manganese(II) telluride (MnTe) (R3̄m) by PBE0 (remark: doubtful: the step to a band edge, which was taken from another method's bands, may not hold here) => calculated E_gap 1.8 eV [experiment: MnTe (P63/mmc): band gap = 1.3 eV (roughly, an indirect gap, at liquid-helium temperature, on a bulk sample)]
SnWO₅ (Pm), -2.4% uniaxial strain along [100] by PBEsol => calculated E_gap 0.0 eV